Q: What does r2SCAN give for monoclinic Cs6BaBi4Zr4O18 (P2/m)?
A: The volume is 20.2 Å³/atom.

As measured, Sr3SiO (Pnma) has a volume of 25.54 Å³/atom (diffraction).
Task: estimate the r2SCAN result for orthorhombic antiperovskite Sr3SiO.
Answer: volume 25.6 Å³/atom

Measurements on NaBiO3 (R-3) find a volume of 14.30 Å³/atom (diffraction).
Q: What does r2SCAN+rVV10 give for monoclinic sodium bismuth oxide NaBiO3 (C2/m) (non-spin-polarized)?
A: The volume is 14.7 Å³/atom.

Q: What does r2SCAN give for trigonal calcium aluminum carbide CaAl2C2 (P-3m1)?
A: The volume is 13.0 Å³/atom.

In experiments on ScTe (P63/mmc), the volume is 24.71 Å³/atom (293 K, diffraction).
Q: What does r2SCAN+rVV10 give for cubic scandium telluride ScTe (Fm-3m)?
A: The volume is 25.1 Å³/atom.

Q: What does r2SCAN+rVV10 give for orthorhombic potassium tin chloride KSnCl3 (P2_12_12_1)?
A: The volume is 28.4 Å³/atom.

Task: estimate the r2SCAN result for orthorhombic Rb3KPd2Te2O10 (Pmmn).
Answer: volume 15.3 Å³/atom

Task: estimate the r2SCAN result for triclinic indium gallium molybdenum fluoride In8Ga7MoF32 (P-1).
Answer: volume 14.9 Å³/atom

Q: What does r2SCAN give for tetragonal cobalt germanide Co4Ge (I4/m)?
A: The volume is 11.3 Å³/atom.

Task: estimate the r2SCAN+rVV10 result for NaSn8Ge22MoTe32 (Cm).
Answer: volume 28.6 Å³/atom

Q: What does r2SCAN give for Li2Mg2W2O9 (P-3c1)?
A: The volume is 10.7 Å³/atom.

Q: What does r2SCAN give for triclinic Li3LaGdNb19O32 (P1)?
A: The volume is 13.4 Å³/atom.

Q: What does r2SCAN give for orthorhombic lutetium platinum germanide Lu2PtGe6 (Cmce)?
A: The volume is 19.2 Å³/atom.

Experiment gives RbCu2TaSe4 (Ama2) a volume of 26.66 Å³/atom (diffraction).
Task: estimate the r2SCAN+rVV10 result for RbCu2TaSe4 (Ama2).
Answer: volume 26.1 Å³/atom

In experiments on PbS (Fm-3m), the volume is 26.06 Å³/atom (250 K, diffraction).
Q: What does r2SCAN+rVV10 give for triclinic lead sulfide PbS (P-1)?
A: The volume is 26.6 Å³/atom.

Q: What does PBEsol give for PbBiAlTiO6 (P42/m)?
A: The volume is 13.6 Å³/atom.

Task: estimate the HSE06 result for triclinic zinc titanium oxide Zn2Ti3O8 (P1).
Answer: volume 11.4 Å³/atom

Task: estimate the r2SCAN result for trigonal Au2Al3Bi intermetallic (P-3m1).
Answer: volume 20.9 Å³/atom

Task: estimate the PBE0 result for NaTl11Pa4F32 (Amm2).
Answer: volume 19.4 Å³/atom

Task: estimate the r2SCAN result for rhombohedral LiHf8Ti16C16S12 (R3m).
Answer: volume 13.6 Å³/atom

Q: What does r2SCAN+rVV10 give for triclinic Ca4Be3(SeO4)F12 (P1)?
A: The volume is 11.6 Å³/atom.

Task: estimate the r2SCAN result for half-Heusler HfPtGe.
Answer: volume 19.3 Å³/atom

Task: estimate the r2SCAN+rVV10 result for hexagonal rubidium niobium selenide RbNbSe2 (P6_3/mmc).
Answer: volume 23.8 Å³/atom

Q: What does PBE0 give for orthorhombic praseodymium samarium tantalum oxide PrSm2TaO7 (Cmcm)?
A: The volume is 14.1 Å³/atom.

Task: estimate the r2SCAN+rVV10 result for tetragonal Li4Ag5CuCd4In10S24 (P-4).
Answer: volume 23.5 Å³/atom

Task: estimate the r2SCAN result for trigonal lithium zinc phosphide Li6Zn2P (P-3m1).
Answer: volume 13.9 Å³/atom

Q: What does r2SCAN give for trigonal tantalum thallium carbide Ta7Tl2C6 (P-3m1)?
A: The volume is 13.3 Å³/atom.

Q: What does r2SCAN give for hexagonal NbCoRu intermetallic (P6_3/mmc)?
A: The volume is 13.7 Å³/atom.

Q: What does PBE0 give for triclinic EuLu6ZrMo12O48 (P1)?
A: The volume is 20.4 Å³/atom.

Q: What does r2SCAN give for Pt5Zn2Ge (Pbam)?
A: The volume is 14.7 Å³/atom.

Q: What does HSE06 give for trigonal gold scandium gallium oxide AuSc18Ga5O36 (P-3)?
A: The volume is 11.5 Å³/atom.

Measurements on Ti7O13 (P-1) find a volume of 10.52 Å³/atom (diffraction).
Q: What does r2SCAN give for monoclinic titanium oxide Ti7O13 (C2/m)?
A: The volume is 11.1 Å³/atom.